| Crystal | Symmetry | Theory | Volume [Å^3/atom] | experimental value |
|---|---|---|---|---|
| Ir3Zn | Imm2 | DFT-PBEsol | 13.9 | - |
| lithium zinc thiophosphate (LiZnPS$_{4}$) | I$\bar{4}$ | r2SCAN+rVV10 | 20.9 | volume = 20.96 Å³/atom (diffraction) |